PBEsol predicts that a substitutional oxygen impurity at the nitrogen site (next to 2 Al, 1 Ga and 1 In) in ordered In0.2Ga0.2Al0.6N [Cm] (sublattice concentration 1/15) has a theoretical widest gap near the Fermi level of 1.432 eV and a theoretical gap between filled and empty levels of 0.000 eV. LDA predicts that ordered In0.75Al0.25P0.625As0.375 [P1] has a theoretical widest gap near the Fermi level of 0.433 eV and a theoretical gap between filled and empty levels of 0.433 eV. r2SCAN gives Na3GaI4 [I4/mmm] a theoretical widest gap near the Fermi level of 2.374 eV and a theoretical gap between filled and empty levels of 2.374 eV. HSE06 predicts that Cu substituting for Mg in MgZn3SSe3 [Cm] (1 in 4) (remark: doubtful: a missing or small moment may come from starting with too little spin, or none) has a theoretical widest gap near the Fermi level of 2.490 eV, a theoretical gap between filled and empty levels of 0.000 eV, a net spin moment of the cell of 0.000 μB and a largest spin moment on one atom of 0.000 μB. HSE06 gives a neutral vacant scandium site in ScMnAlS4 [Imma] (28-atom simulation cell) a theoretical widest gap near the Fermi level of 0.634 eV, a theoretical gap between filled and empty levels of 0.000 eV, a net spin moment of the cell of 0.999 μB and a largest spin moment on one atom of 4.327 μB. HISS gives a neutral V-on-Sr antisite in SrNi2V2O8 [R-3] (52-atom cell) (remark: doubtful) a theoretical widest gap near the Fermi level of 3.297 eV. PBEsol gives a substitutional indium impurity at the tin site in Sr2HfSnO6 [I4/m] (sublattice concentration 1/4) a theoretical widest gap near the Fermi level of 3.956 eV and a theoretical gap between filled and empty levels of 0.000 eV. HSE06+D3(BJ) gives a substitutional oxygen impurity at the sulfur site (site 1 of 2) in arsenic monosulfide [P212121] (sublattice concentration 1/16) a theoretical widest gap near the Fermi level of 2.465 eV and a theoretical gap between filled and empty levels of 2.465 eV. In experiments on undoped AsS (P21/c), the band gap is 2.4 eV (single crystal, photoconductivity threshold). PBE0 gives a substitutional potassium impurity at the cesium site (site 3 of 4) in Cs2PbO2 [P-1] (sublattice concentration 1/16) a theoretical widest gap near the Fermi level of 3.395 eV and a theoretical gap between filled and empty levels of 3.395 eV. HSE06 gives a neutral vacant thallium site in ThTl2F6 [P-62m] (27-atom simulation cell) a theoretical widest gap near the Fermi level of 5.085 eV and a theoretical gap between filled and empty levels of 0.000 eV. HSEsol gives Ir substituting for Al in chalcopyrite CuAlSe2 [I-42d] (1 in 10) (remark: doubtful) a theoretical widest gap near the Fermi level of 0.382 eV and a theoretical gap between filled and empty levels of 0.382 eV. When undoped CuAlSe2 (I-42d) is measured, the band gap is 2.7 eV. PBEsol predicts that lithium aluminum selenide [I-42d] has a theoretical widest gap near the Fermi level of 2.908 eV and a theoretical gap between filled and empty levels of 2.908 eV. Measurements on LiAlSe2 (Pna21) find a band gap of 3.6 eV (powder, optical band gap).